tetragonal MgGeBi$_{2}$ in P4/mmm; PET-OMat-S (machine-learned potential); shear modulus (Hill average) 7.11 GPa; Young's modulus (Hill average) 20.32 GPa; elastic constant C11 52.90 GPa; elastic constant C12 45.50 GPa; elastic constant C13 42.17 GPa; elastic constant C33 60.69 GPa
C11b niobium disilicide; PET-OMat-S (machine-learned potential); shear modulus (Hill average) 101.2 GPa; Young's modulus (Hill average) 250.3 GPa; energy relative to the P6422 structure 113.3 meV/atom; Poisson's ratio (Hill average) 0.236; longitudinal speed of sound in a polycrystal 7.270 km/s; transverse speed of sound in a polycrystal 4.272 km/s [observed: NbSi2 (P6222): shear modulus 153.2 GPa (single crystal, resonant ultrasound spectroscopy), Young's modulus 362.8 GPa; NbSi2 (P6422): Poisson's ratio 0.18 (single crystal, isotropic average of resonant ultrasound elastic constants)]
tetragonal KAlTe$_{2}$ in I4/mcm; DFT (PBEsol); shear modulus (Hill average) 13.56 GPa; Young's modulus (Hill average) 33.51 GPa; energy relative to the C2/c structure -22.92 meV/atom; Poisson's ratio (Hill average) 0.235; longitudinal speed of sound in a polycrystal 3.028 km/s
Pd2TeSe6 in P-31m; optB88-vdW; shear modulus (Hill average) 22.70 GPa; Young's modulus (Hill average) 60.20 GPa; elastic constant C11 109.0 GPa; elastic constant C12 42.04 GPa; elastic constant C13 46.25 GPa; elastic constant C33 58.00 GPa
rhombohedral Sc$_{4}$Ag$_{2}$CuAl in R$\bar{3}$m; SevenNet-0 (machine-learned potential); shear modulus (Hill average) 13.30 GPa; Young's modulus (Hill average) 37.74 GPa; elastic constant C11 100.0 GPa; elastic constant C12 69.40 GPa; elastic constant C13 61.92 GPa; elastic constant C33 111.2 GPa
tetragonal Co$_{4}$Pd$_{5}$ in I4/mmm; EAM (force field); shear modulus (Hill average) 62.45 GPa; Young's modulus (Hill average) 169.3 GPa; elastic constant C11 298.4 GPa; elastic constant C12 114.9 GPa; elastic constant C13 171.4 GPa; elastic constant C33 245.1 GPa
ZrAgAl in P-62m; PET-MAD-S 1.6 (machine-learned potential); shear modulus (Hill average) 47.56 GPa; Young's modulus (Hill average) 125.2 GPa; elastic constant C11 168.3 GPa; elastic constant C12 74.40 GPa; elastic constant C13 98.66 GPa; elastic constant C33 145.7 GPa
orthorhombic LaPdPtGe$_{2}$ in F222, F222 order; MACE-MPA-0 (machine-learned potential); shear modulus (Hill average) 29.79 GPa; Young's modulus (Hill average) 81.00 GPa; highest zone-centre vibration of the computed cell 188.4 cm⁻¹; Poisson's ratio (Hill average) 0.360; longitudinal speed of sound in a polycrystal 3.711 km/s; transverse speed of sound in a polycrystal 1.737 km/s
orthorhombic Pt$_{3}$PdNi$_{4}$ in Pmm2; PET-OMat-S (machine-learned potential); shear modulus (Hill average) 70.38 GPa; Young's modulus (Hill average) 189.6 GPa; Poisson's ratio (Hill average) 0.347; longitudinal speed of sound in a polycrystal 4.561 km/s; transverse speed of sound in a polycrystal 2.210 km/s; elastic Debye temperature 311.7 K
orthorhombic perovskite cadmium metatitanate in Pnma; MACE-MPA-0+D3(BJ) (machine-learned potential); shear modulus (Hill average) 87.09 GPa; Young's modulus (Hill average) 227.5 GPa; Poisson's ratio (Hill average) 0.306; longitudinal speed of sound in a polycrystal 7.084 km/s; transverse speed of sound in a polycrystal 3.743 km/s; elastic Debye temperature 558.0 K [observed: shear modulus 98 GPa (perovskite, isotropic aggregate value), longitudinal speed of sound 7.36 km/s (perovskite structure, polycrystal, bulk density 6.11 g/cm3), transverse speed of sound 3.99 km/s (perovskite, isotropic aggregate value)]
triclinic MnPbF$_{6}$ in P$\bar{1}$, on the lattice of MnSnF6; DFT (r2SCAN); shear modulus (Hill average) 11.38 GPa; Young's modulus (Hill average) 28.22 GPa; largest spin moment on one atom 2.572 μB; Poisson's ratio (Hill average) 0.239; longitudinal speed of sound in a polycrystal 2.484 km/s; transverse speed of sound in a polycrystal 1.454 km/s
Fe2MnB2 in P4/mbm; SevenNet-0 (machine-learned potential) (remark: doubtful: it relaxed to a cell whose proportions differ from the given one's by over 8%); shear modulus (Hill average) 105.2 GPa; Young's modulus (Hill average) 275.6 GPa; elastic constant C11 352.0 GPa; elastic constant C12 187.2 GPa; elastic constant C13 187.4 GPa; elastic constant C33 339.7 GPa
trigonal WMo$_{4}$Ni in P3m1; EAM (force field); shear modulus (Hill average) 46.76 GPa; Young's modulus (Hill average) 124.7 GPa; elastic constant C11 204.0 GPa; elastic constant C12 92.74 GPa; elastic constant C13 77.48 GPa; elastic constant C33 221.6 GPa
tetragonal CdHfRh$_{4}$Zn$_{2}$ in P4/mmm; PET-MAD-S 1.6 (machine-learned potential); shear modulus (Hill average) 81.96 GPa; Young's modulus (Hill average) 212.7 GPa; elastic constant C11 292.0 GPa; elastic constant C12 95.04 GPa; elastic constant C13 135.4 GPa; elastic constant C33 262.1 GPa
rhombohedral Mg$_{2}$YSbO$_{6}$ in R3; DFT (PBEsol); shear modulus (Hill average) 78.71 GPa; Young's modulus (Hill average) 200.1 GPa; elastic constant C11 264.6 GPa; elastic constant C12 112.6 GPa; elastic constant C13 86.25 GPa
rhombohedral Hg$_{3}$S$_{2}$Se in R3m; Stillinger-Weber (force field); shear modulus (Hill average) 22.21 GPa; Young's modulus (Hill average) 59.55 GPa; elastic constant C11 94.01 GPa; elastic constant C12 49.06 GPa; elastic constant C13 44.28 GPa; elastic constant C33 97.93 GPa